Simulation summary

According to DFT (LDA), Zr₃Si₃N₈ (P-6) has a formation energy of -1.40 eV/atom.
At the PET-OMAD-S (machine-learned potential) level, SiGe (I-4m2) shows a cell volume per atom of 16.6 Å³ per atom.
According to DFT (PBE), MgCdSe₂ (P3m1) (remark: without LO-TO splitting) has an ω_max(Γ) of 261 cm^-1.
In experiments on unstrained YAlO3 (P63/mmc), the volume is 12.34 Å³/atom (diffraction). According to SevenNet-0 (machine-learned potential), YAlO₃ (Imma) (+0.75% [001] uniaxial strain) has a cell volume per atom of 10.5 Å³ per atom.
According to DFT (r2SCAN), InAl₇ (R-3m) has an electronic DOS g(E_F) of 0.380 states/eV per atom.
At the PET-OMAD-S (machine-learned potential) level, Au₄Ag (C2/m) (+1.5% [010] uniaxial strain) shows a cell volume per atom of 16.9 Å³ per atom.
At the DFT (r2SCAN) level, rock-salt InAs (Fm-3m) (-0.8% biaxial strain in the (111) plane) shows a mean density of states in a window of roughly ±0.2 eV centred on E_F of 0.538 states/eV per atom, an average v_F of 7.942 10⁵ m/s, a strain energy of 1.065 meV/atom and an average of the two in-plane principal stresses (tension taken as positive) of -1.006 GPa.
According to SevenNet-0 (machine-learned potential), MgHfB₄ (Pmmm) has a formation energy of -0.60 eV/atom.
According to DFT (PBEsol), a 2D sheet of Zr₂Sn₂SSe₇ (+1.2% in-plane uniaxial strain perpendicular to the shortest lattice vector) has a mean density of states in a window of roughly ±0.2 eV centred on E_F of 0.191 states/eV per atom, a strain energy of 0.626 meV/atom and a 2D uniaxial stress σ (positive in tension) of 0.547 N/m.
In the lab, unstrained ZrSiO4 (zircon, tetragonal, I41/amd) shows a highest zone-centre phonon of 1008 cm⁻¹ (Raman spectroscopy). According to DFT (PBE), ZrSiO4 (I-4m2) (on the lattice of ZrTiO4) (remark: without LO-TO splitting) has an ω_max(Γ) of 641 cm^-1.
At the DFT (PBEsol) level, RbKSn₂O₃ (R-3m) (+1% equibiaxial strain in (0001), other strain components zero) shows a mean NN distance of 2.339 angstrom, a shortest O–neighbor distance in the first coordination shell of 2.062 angstrom and a largest O–ligand distance in the first coordination shell of 2.062 angstrom.
At the DFT (PBEsol) level, BaHf₃O₆ (P4/mmm) (at the lattice parameters of BaTi₃O₆) shows a mean density of states in a window of roughly ±0.2 eV centred on E_F of 0.453 states/eV per atom.
At the LAK level, PdIr₃Si₂ (P-3m1) (under 3 GPa pressure) shows a mean density of states in a window of roughly ±0.2 eV centred on E_F of 0.558 states/eV per atom.
According to SCAN, CdSn₃S₂Se₂ (R-3m) (biaxial ε_∥ = +1%, (0001) plane) (remark: doubtful: the gap is so narrow that the bands may be crossed or inverted) has a computed energy gap of 0.11 eV.
According to PBE0@PBE, ZnAl₂O₄ spinel (Fd-3m) has a computed energy gap of 6.94 eV.
According to DFT (LDA), AlBP₂ (R3m) has a cell volume per atom of 15.7 Å³ per atom.
At the DFT (LDA) level, Re4S2SeTe5 (Pm) shows a mean density of states in a window of roughly ±0.4 eV centred on E_F of 0.308 states/eV per atom.
At the PBE+D3 level, AlGaO₃ (R3c) (biaxial ε_∥ = -1%, (11-20) plane) shows a strain energy of 2.472 meV/atom and an average of the two in-plane principal stresses (tension taken as positive) of -4.278 GPa.
At the PET-OMAD-S (machine-learned potential) level, CdHgSe₂ (P-4m2) (at the lattice parameters of ZnHgSe₂) shows a frequency of the lowest Γ-point optical mode (negative values denote imaginary frequencies) of -32.22 cm^-1.
According to LAK, Ca2BiTaO6 (P21/c) (remark: doubtful: it includes the strain energy of another functional's geometry) has a formation energy of -2.72 eV/atom.
In experiments on FePt (P4/mmm), the volume is 13.70 Å³/atom (diffraction). At the MEAM (force field) level, fct FePt shows a cell volume per atom of 13.3 Å³ per atom.
According to MACE-MPA-0 (machine-learned potential), Rb₃As₅O₉ (P31m) (remark: without LO-TO splitting) has an ω_max(Γ) of 802 cm^-1.
According to DFT (PBEsol), Al2AsSb (R3m) has an isotropic aggregate V_S of 2.870 km s⁻¹ and a Debye temperature derived from elastic moduli of 320.8 K.
According to PET-MAD-S 1.6 (machine-learned potential), InGa₃Al₂N₆ (P3m1) has a formation energy of -0.85 eV/atom.